At the PBE+D3(BJ) level, WSeS [P-6m2] shows an enthalpy of formation of -0.74 eV per atom.

At the SevenNet-l3i5 (machine-learned potential) level, ScGe<sub>2</sub>TaO<sub>6</sub> [Fm-3m] (under 4 GPa) shows a volume per atom of 12.7 Å3/atom.

As measured, Nb (Im-3m) has a plasma energy of 7.21 eV (from infrared Drude fit, optical) and a product of resistivity and mean free path of 3.7 10⁻¹⁶ Ω m² (the empirical constant of Goodman and Kuhn). According to revPBE, bcc Nb has a mean density of states in a window of roughly ±0.2 eV centred on E<sub>F</sub> of 1.581 states/eV per atom, a mean carrier speed at the Fermi energy of 5.391 10⁵ m/s, a Drude ħω_p (rms average over x, y and z) of 8.945 eV and a ρ<sub>0λ</sub> averaged over transport directions of 4.018 10⁻¹⁶ Ω m².

At the MACE-MPA-0 (machine-learned potential) level, RhPt<sub>3</sub>O<sub>8</sub> [P2/m] shows a volume per atom of 11.1 Å3/atom.

According to PBE, PbSb2O6-type SrSb<sub>2</sub>O<sub>6</sub> [P-31m] (-3.6% (0001) biaxial strain) has an elastic strain energy of 34.84 meV/atom and a mean in-plane stress (negative in compression) of -10.39 GPa.

According to TPSS, a two-dimensional (2D) nanosheet of Sn<sub>3</sub>MgO<sub>4</sub> (biaxial in-plane strain ε = -0.75%) (remark: doubtful) has an E<sub>vac</sub> − E<sub>CBM</sub> of 1.89 eV.

At the PBE level, Ga<sub>3</sub>NAs<sub>2</sub> [P3m1] (remark: without LO-TO splitting) shows a top zone-centre optical mode of 547 cm-1.

According to r2SCAN, Cd5S3Se2 [Cm] (-1.5% biaxial strain in the (001) plane) has an average electron effective mass of 0.12 m_e.

At the PBE+U level, GdFe4Sb12 [Im-3] shows a lattice parameter along the a axis of 9.172 Å.

According to PET-OMat-S (machine-learned potential), Ru3Ni [P-6m2] (+2% biaxial strain in the (0001) plane) has an elastic strain energy of 16.03 meV/atom and a mean in-plane stress (negative in compression) of 9.362 GPa.

According to PBE, ZrGeSi2O8 [P3] (at 8 GPa) (remark: doubtful) has a directional harmonic mean hole mass ⟨1/m<sub>h</sub>*⟩⁻¹ of 3.073 m_e.

According to r²SCAN+rVV10, ScB<sub>2</sub>N<sub>3</sub> [Fmm2] has a mean density of states in a window of roughly ±0.2 eV centred on E<sub>F</sub> of 0.192 states/eV per atom.

According to optB88-vdW, In<sub>2</sub>PSb [P3m1] has a VRH shear modulus G of 20.62 GPa, an E<sub>Hill</sub> of 53.55 GPa, an elastic stiffness c11 of 72.91 GPa, an elastic stiffness c12 of 33.48 GPa, an elastic stiffness c13 of 23.70 GPa and an elastic stiffness c33 of 91.49 GPa.

According to PBE, LaSiGeNbO<sub>8</sub> [I-4m2] (remark: doubtful) has an average electron effective mass of 2.59 m_e.

At the PBEsol level, Zr10Ge7 [P-31m] (on the lattice of Zr10Sn7) shows a mean density of states in a window of roughly ±0.4 eV centred on E<sub>F</sub> of 0.659 states/eV per atom.

At the PBEsol level, Cs<sub>2</sub>CdZnO<sub>3</sub> [Pc] (+3% (100) biaxial strain) shows an elastic strain energy of 9.536 meV/atom and a mean in-plane stress (negative in compression) of 2.843 GPa.

According to PBE, a two-dimensional (2D) nanosheet of ZrS<sub>2</sub> (in the ZrSe<sub>2</sub> lattice) has a calculated E<sub>g</sub> (direct) of 1.047 eV.

According to LDA, La<sub>2</sub>S<sub>3</sub> [Pnma] (+1% (001) biaxial strain) has an elastic strain energy of 1.814 meV/atom and a mean in-plane stress (negative in compression) of 1.429 GPa.

At the PBEsol level, MgScGaO<sub>4</sub> [R3m] shows an average electron effective mass of 0.41 m_e.

At the r²SCAN+D3(BJ) level, WMo3S6Se2 [Pm] shows a calculated E<sub>g</sub> (direct) of 1.550 eV.

At the PBEsol level, vacancy-ordered double perovskite Rb<sub>2</sub>SnCl<sub>6</sub> (-3% axial strain in the [110] direction) shows an average electron effective mass of 0.47 m_e.

At the PBE level, erniggliite (Tl<sub>2</sub>As<sub>2</sub>SnS<sub>6</sub>) (+0.5% axial strain in the [0001] direction) shows a directional harmonic mean hole mass ⟨1/m<sub>h</sub>*⟩⁻¹ of 1.446 m_e, an elastic strain energy of 0.013 meV/atom and an axial stress under uniaxial loading (tensile positive) of 0.092 GPa.

According to PBEsol, Mg<sub>4</sub>As<sub>2</sub>Se [P-6m2] has an average electron effective mass of 0.11 m_e.

At the PBE level, Na<sub>2</sub>H<sub>2</sub>NCl [Pm] shows an enthalpy of formation of -0.52 eV per atom.